{"formula": "Ir2Cu2S3O3", "sg": "#8", "xc": "r²SCAN", "remark": "doubtful: the cell and its end members may not have kept one structure", "mixing energy relative to IrCuO3 and IrCuS3 in the C2/m structure [meV per atom]": 86.31}
{"formula": "ScHfN", "sg": "#156", "case": "(11-20) surface, 4.8 Å slab", "xc": "optB88-vdW", "remark": "doubtful: it includes the strain energy of another functional's geometry", "surface energy γ [J/m2]": 2.1}
{"formula": "Fe2Pt3", "sg": "#43", "xc": "PET-OMat-S (machine-learned potential)", "remark": "without LO-TO splitting", "highest-frequency Γ mode without LO–TO splitting [cm⁻¹]": 221}
{"formula": "Sn5Ge7", "sg": "#143", "case": "phosphorus-on-germanium substitution (next to 1 Ge and 3 Sn), 1/21 substitution", "xc": "DFT-LDA", "remark": "doubtful", "substitution energy E_sub [eV]": 0.1}
{"formula": "Zr2S3", "sg": "#163", "case": "neutral native zirconium interstitial, periodic cell with 40 atoms", "xc": "GGA-PBEsol", "average DOS within approximately ±0.4 eV of the Fermi level [states/eV per atom]": 0.506}
{"formula": "Cu4GaP10", "sg": "#160", "case": "neutral native copper interstitial, periodic cell with 30 atoms", "xc": "DFT-LDA", "average DOS within approximately ±0.4 eV of the Fermi level [states/eV per atom]": 0.236}
{"formula": "Pt2Cu3", "sg": "#84", "xc": "HSE", "average DOS within approximately ±0.4 eV of the Fermi level [states/eV per atom]": 0.342}
{"formula": "CdP2", "sg": "#33", "case": "scandium-on-cadmium substitution, 1/16 substitution", "xc": "HSE", "calculated max. energy gap near EF [eV]": 1.112, "calculated E_LUMO − E_HOMO [eV]": 0.779, "total spin moment per cell [Bohr magnetons]": 1, "maximum site-projected spin moment [Bohr magnetons]": 0.449, "measured": "undoped CdP2 (phase not stated): band gap = 1.93 eV (approximate)"}
{"formula": "CaO2", "sg": "#33", "case": "(0 1 0) surface, 7.2 Å slab", "xc": "TM", "ionisation energy [eV]": 4.2}
{"formula": "D019 Fe3Ge", "sg": "#194", "case": "(10-11) surface, 9.0 Å slab", "xc": "optPBE-vdW", "remark": "doubtful: it includes the strain energy of another functional's geometry", "surface energy γ [J/m2]": 2.0}
{"formula": "TaCo3", "sg": "#139", "xc": "r²SCAN", "mean atomic volume [Å^3/atom]": 12, "measured": "TaCo3 (Pm-3m): volume = 12.36 Å³/atom (diffraction)"}
{"formula": "Ca3InN3", "sg": "#176", "case": "(0001) surface, 7.5 Å slab", "xc": "HISS+SOC", "ionisation energy [eV]": 4.7}
{"formula": "SiSbSe3", "sg": "#148", "case": "2D slab, 2 layers thick", "xc": "rVV10", "energy of cleavage [J/m2]": 0.4}
{"formula": "In2Si2O7", "sg": "#12", "case": "tungsten-on-silicon substitution, doped with 25% tungsten", "xc": "DFT-LDA", "remark": "doubtful: the moment doesn't fit the electron count, so bands are partly filled on this k-mesh", "total spin moment per cell [Bohr magnetons]": 1.741, "maximum site-projected spin moment [Bohr magnetons]": 1.105}
{"formula": "ScTi4Rh5", "sg": "#123", "xc": "GGA-PBEsol", "average DOS within approximately ±0.2 eV of the Fermi level [states/eV per atom]": 1.030, "isotropic shear modulus μ (Hill approximation) [GPa]": 55.62, "VRH Young's modulus [GPa]": 152.1, "C11 [GPa]": 270.0, "C12 [GPa]": 134.1, "C13 [GPa]": 164.9}
{"formula": "LaCrAs2", "case": "slab cut parallel to the (11-20) plane, thickness t ≈ 8 Å (ordered-cell indices), Y substitution at the outermost La sites", "xc": "GGA-PBEsol", "total magnetic moment per atom [μ_B/atom]": 0.8}
{"formula": "Pd9In2Sb", "sg": "#123", "case": "silver-on-indium substitution, 1/8 substitution", "xc": "GGA-PBEsol", "remark": "doubtful", "substitution energy E_sub [eV]": 2.0}
{"formula": "wurtzite BeO", "case": "germanium-on-beryllium substitution, 1/36 substitution", "xc": "GGA-PBEsol", "substitution energy E_sub [eV]": 7.6}
{"formula": "BaTa2O6", "sg": "#162", "xc": "GGA-PBEsol", "calculated direct gap Eg,dir [eV]": 4.409, "measured": "BaTa2O6 (tetragonal, P4/mbm): band gap = 3.8 eV"}
{"formula": "CrNi6Sb", "sg": "#123", "case": "neutral chromium-site vacancy, vs. pure elements, 32 atoms/cell", "xc": "r2SCAN+rVV10", "remark": "doubtful: it includes the strain energy of another functional's geometry", "energy of formation [eV]": 1.8}
{"formula": "Bi2Te3", "sg": "#62", "xc": "DFT-LDA", "remark": "doubtful", "average electron effective mass [m_0]": 0.20, "measured": "Bi2Te3 (tetradymite, R-3m): electron mass = 0.58 m_e (density-of-states)"}
{"formula": "TiTe5", "sg": "#63", "case": "2D slab, 2 layers thick", "xc": "DFT-LDA", "average DOS within approximately ±0.2 eV of the Fermi level [states/eV per atom]": 0.121}
{"formula": "SrIr2O6", "sg": "#162", "xc": "r2SCAN-L", "average DOS within approximately ±0.4 eV of the Fermi level [states/eV per atom]": 0.647, "spin polarisation near the Fermi level [%]": 6.89, "maximum site-projected spin moment [Bohr magnetons]": 0.526}
{"formula": "RhSn4", "sg": "#142", "xc": "WC", "remark": "doubtful", "average DOS within approximately ±0.4 eV of the Fermi level [states/eV per atom]": 0.387}